{"compound": "ordered Cd0.5Zn0.5Te", "space_group": "P3m1", "system": "biaxially strained by +0.75% in the (0001) plane", "method": "PBEsol+D3", "lowest optical phonon at the zone centre (negative if imaginary) [cm⁻¹]": 28.05}
{"compound": "Pd2Ga", "space_group": "P-62m", "method": "rev-vdW-DF2", "energy of formation [eV/atom]": -0.5, "measured": "Pd2Ga (Pnma): formation enthalpy -193.2 kJ/mol, or -0.6675 eV/atom (powder, direct synthesis calorimetry)"}
{"compound": "In2GaYN4", "space_group": "Pm", "system": "+2% strain along [001], no Poisson relaxation", "method": "r2SCAN", "calculated smallest direct gap [eV]": 0.955}
{"compound": "InSbSeTe2", "system": "sheet", "method": "PBEsol", "remark": "doubtful", "electron affinity [eV]": 4.9}
{"compound": "NaMnO2 (sodium manganese(III) oxide)", "space_group": "P2/c", "method": "PBEsol", "lattice constant a [Å]": 2.833, "lattice constant b [Å]": 6.292, "lattice constant c [Å]": 5.539, "density [g/cm³]": 4.293, "mean distance to the nearest neighbour [Å]": 2.013, "β of the conventional cell [°]": 120.5, "measured": "NaMnO2 (β, Pmmn): density 4.2 g/cm³"}
{"compound": "olivine lithium iron(II) phosphate", "method": "PBEsol", "lattice constant a [Å]": 10.23, "lattice constant b [Å]": 5.963, "lattice constant c [Å]": 4.680, "density [g/cm³]": 3.670, "mean distance to the nearest neighbour [Å]": 1.695, "measured": "a = 10.322, b = 6.003, c = 4.686 Å (olivine, Pnma setting, powder XRD refinement, on the paper's own axes), density 3.6 g/cm³ (triphylite)"}
{"compound": "SnSSe", "system": "2D form", "method": "PBE+SOC", "hole mass (harmonic mean over directions) [m_e]": 0.321}
{"compound": "AuAg3", "space_group": "Cmmm", "method": "PBE", "density of states within about 0.2 eV of the Fermi level [states/eV per atom]": 0.269}
{"compound": "AlB3N4", "space_group": "Pm", "system": "under +3.6% shear between [100] and [010]", "method": "PBEsol", "mean distance to the nearest neighbour [Å]": 1.538, "shortest distance from Al to its first shell of neighbours [Å]": 1.821, "longest distance from Al to its first shell of neighbours [Å]": 1.947}
{"compound": "InGaNSb", "space_group": "Cm", "method": "r2SCAN", "remark": "doubtful", "density of states within about 0.2 eV of the Fermi level [states/eV per atom]": 0.236}
{"compound": "Zr2N2O", "space_group": "I4/mmm", "method": "PBE", "remark": "doubtful", "hole mass (harmonic mean over directions) [m_e]": 0.630}
{"compound": "Au3Ag2In2Sb3", "space_group": "Pm", "method": "SCAN", "remark": "doubtful: it includes the strain energy of another functional's geometry", "energy of formation [eV/atom]": 0.0}
{"compound": "CrSbO2F2", "space_group": "C2/c", "method": "PBE+U", "net moment [μB/atom]": 0.0}
{"compound": "VFe2Sn", "space_group": "Fm-3m", "method": "WC", "remark": "not the ground state; doubtful: it includes the strain energy of another functional's geometry", "energy of formation [eV/atom]": -0.1}
{"compound": "Al5P4Sb", "space_group": "Imm2", "system": "on the lattice of Ga5P4Sb", "method": "r2SCAN", "calculated band gap [eV]": 0.9}
{"compound": "Sb2Se3", "system": "sheet", "method": "LDA", "calculated smallest direct gap [eV]": 0.830}